First-principles data

Experimentally, BeO (wurtzite, P63mc) has a formation enthalpy of -609.6 kJ/mol, or -3.159 eV/atom (298 K). With r2SCAN, we obtain for beryllium oxide (F$\bar{4}$3m) an E$_{f}$ of -3.0 eV atom⁻¹.
Experimentally, TiO2 (Pbca) has a band gap of 3.0 eV (brookite). Calculations on brookite titanium dioxide (Pbca) with HSE06 yield a computed E$_{g}$ (direct) of 3.87 eV.
With PBEsol, we obtain for LiCuZn$_{4}$ (Amm2) a calculated density of 7.06 g/cm³, a formation energy ΔE$_{cp}$ relative to the most competing phases of 25 meV/atom and a total DOS at the Fermi energy of 0.26 per eV per atom.
In the lab, MgTe (P63mc) shows a volume of 32.42 Å³/atom (diffraction). Calculations on magnesium telluride (F$\bar{4}$3m) with r2SCAN yield a volume per atom of 34 Å^3/atom.